First-principles data

[DFT (PBE)] RuFeBr6, sheet, -0.8% biaxial strain in its plane: density of states N(E) averaged over approximately EF ± 0.2 eV = 1.165 states/eV per atom, near-EF spin polarization = -0.99 %, largest local spin magnetic moment μ_spin = 3.510 Bohr magnetons
[DFT (PBEsol)] SnZrSe₂Te₂, nanosheet, +2.4% biaxial strain in its plane (remark: doubtful): density of states N(E) averaged over approximately EF ± 0.2 eV = 0.253 states/eV per atom
[DFT (PBE)] SiC [P-6m2]: density of states N(E) averaged over approximately EF ± 0.2 eV = 0.291 states/eV per atom, average Fermi velocity = 10.75 10⁵ m/s, total energy per atom referenced to the zinc-blende (B3) structure = 1307 meV per atom
[DFT (r2SCAN)] TaWMo₂Se₈, nanosheet: density of states N(E) averaged over approximately EF ± 0.2 eV = 0.433 states/eV per atom
[DFT (PBEsol)] B1 yttrium monoselenide, -1% biaxial strain in the (001) plane: density of states N(E) averaged over approximately EF ± 0.2 eV = 0.478 states/eV per atom, average Fermi velocity = 8.660 10⁵ m/s, total energy per atom referenced to zero strain = 3.780 meV per atom, mean in-plane stress σ∥ (positive = tensile) = -2.504 GPa
[DFT (LDA)] CaMn₂PAs [#107]: density of states N(E) averaged over approximately EF ± 0.2 eV = 0.697 states/eV per atom, near-EF spin polarization = -32.74 %, largest local spin magnetic moment μ_spin = 1.419 Bohr magnetons
[DFT (PBEsol)] Hf₂W₂C₃ [#166], +1.5% uniaxial strain along [0001]: density of states N(E) averaged over approximately EF ± 0.2 eV = 0.470 states/eV per atom
[DFT (r2SCAN)] LaHg₂ [#191]: density of states N(E) averaged over approximately EF ± 0.2 eV = 0.740 states/eV per atom, average Fermi velocity = 5.185 10⁵ m/s
[DFT (LDA)] PbSn [#22]: density of states N(E) averaged over approximately EF ± 0.2 eV = 0.525 states/eV per atom
[DFT (r2SCAN)] B2 YZn, -2% biaxial strain in the (111) plane: density of states N(E) averaged over approximately EF ± 0.2 eV = 0.924 states/eV per atom, average Fermi velocity = 3.655 10⁵ m/s, total energy per atom referenced to zero strain = 8.598 meV per atom, mean in-plane stress σ∥ (positive = tensile) = -3.146 GPa
[revPBE] Fe₅Pt₃Ni₂ [#123]: density of states N(E) averaged over approximately EF ± 0.2 eV = 0.697 states/eV per atom, near-EF spin polarization = -52.12 %, largest local spin magnetic moment μ_spin = 2.906 Bohr magnetons
[DFT (PBEsol)] TaNbRu₆ [#123], +0.75% uniaxial strain along [100]: density of states N(E) averaged over approximately EF ± 0.2 eV = 1.136 states/eV per atom, applied uniaxial stress (σ > 0 for tension) = 1.927 GPa
[rVV10] KGaSSe [P-6m2]: density of states N(E) averaged over approximately EF ± 0.2 eV = 0.567 states/eV per atom
[DFT (LDA)] wüstite (iron(II) oxide): density of states N(E) averaged over approximately EF ± 0.2 eV = 0.739 states/eV per atom, near-EF spin polarization = -62.00 %, largest local spin magnetic moment μ_spin = 3.370 Bohr magnetons [measured: ordered moment = 4.03 μB (for Fe, for the composition Fe₀.₉₉O, at 8 K, by neutron diffraction, on a powder)]
[DFT (LDA)] LiAlGe [F-43m]: density of states N(E) averaged over approximately EF ± 0.2 eV = 0.030 states/eV per atom, G_VRH = 54.30 GPa, VRH Young's modulus = 126.8 GPa, elastic constant C11 = 126.0 GPa, elastic constant C12 = 32.19 GPa, elastic constant C44 = 59.86 GPa
[DFT (PBEsol)] rock-salt tungsten mononitride: density of states N(E) averaged over approximately EF ± 0.2 eV = 0.630 states/eV per atom, average Fermi velocity = 8.432 10⁵ m/s, total energy per atom referenced to the wurtzite (B4) structure = 334.8 meV per atom
[MS2] NbZn2 [Fd-3m] (remark: doubtful): density of states N(E) averaged over approximately EF ± 0.2 eV = 0.349 states/eV per atom
[DFT (PBE)] La2RuAlO6 [P4/mmm], at 16 GPa: density of states N(E) averaged over approximately EF ± 0.2 eV = 0.327 states/eV per atom
[PW91] LaZn₂ [#74]: density of states N(E) averaged over approximately EF ± 0.2 eV = 0.856 states/eV per atom
[DFT (LDA)] Sc₂CO [#166]: density of states N(E) averaged over approximately EF ± 0.2 eV = 0.085 states/eV per atom
[DFT (LDA)] Si₂CGe [#156], +0.8% uniaxial strain along [11-20]: density of states N(E) averaged over approximately EF ± 0.2 eV = 0.181 states/eV per atom
[DFT (r2SCAN)] Fe₂CuNi₅ [#47], -0.5% biaxial strain in the (001) plane: density of states N(E) averaged over approximately EF ± 0.2 eV = 0.531 states/eV per atom, near-EF spin polarization = -49.96 %, largest local spin magnetic moment μ_spin = 3.220 Bohr magnetons
[r²SCAN+rVV10] distorted 1T-niobium ditelluride, +1.6% biaxial strain in the (001) plane, other dimensions held: density of states N(E) averaged over approximately EF ± 0.2 eV = 0.403 states/eV per atom
[PBEsol+SOC] WGeSi [#107], at 3 GPa: density of states N(E) averaged over approximately EF ± 0.2 eV = 0.145 states/eV per atom
[DFT (PBEsol)] TiTaGe2 [Pmm2], +1.2% biaxial strain in the (001) plane: density of states N(E) averaged over approximately EF ± 0.2 eV = 0.452 states/eV per atom, average Fermi velocity = 6.111 10⁵ m/s, total energy per atom referenced to zero strain = 2.962 meV per atom, mean in-plane stress σ∥ (positive = tensile) = 2.664 GPa
[DFT (r2SCAN)] Mn3Co4 [R-3m]: density of states N(E) averaged over approximately EF ± 0.2 eV = 1.490 states/eV per atom
[DFT (PBEsol)] SrBi₃ [#221], on the lattice of CaBi3 (remark: doubtful): density of states N(E) averaged over approximately EF ± 0.2 eV = 0.466 states/eV per atom, average Fermi velocity = 9.492 10⁵ m/s
[DFT (PBEsol)] Ni₂Cu₂N [#123], -0.8% uniaxial strain along [110] (remark: doubtful): density of states N(E) averaged over approximately EF ± 0.2 eV = 0.660 states/eV per atom, near-EF spin polarization = -32.17 %
[DFT (PBEsol)] Ca2OsGaO6 [Fm-3m] (remark: not the ground state): density of states N(E) averaged over approximately EF ± 0.2 eV = 0.326 states/eV per atom, near-EF spin polarization = -7.56 %, G_VRH = 81.41 GPa, VRH Young's modulus = 212.0 GPa, elastic constant C11 = 311.5 GPa, elastic constant C12 = 112.0 GPa
[DFT (PBEsol)] SrCaCd₄Bi₄ [#10], +3% biaxial strain in the (001) plane (remark: doubtful: the average over energy may be far from the value at the Fermi level itself, and can even change the other way): density of states N(E) averaged over approximately EF ± 0.2 eV = 0.048 states/eV per atom
[PW91] Fe₂Pt₃Ni₃ [#65], at 20 GPa: density of states N(E) averaged over approximately EF ± 0.2 eV = 0.918 states/eV per atom, near-EF spin polarization = -52.84 %, largest local spin magnetic moment μ_spin = 2.935 Bohr magnetons
[DFT (r2SCAN)] ZrAs (zirconium monoarsenide) [#225]: density of states N(E) averaged over approximately EF ± 0.2 eV = 0.495 states/eV per atom, average Fermi velocity = 7.484 10⁵ m/s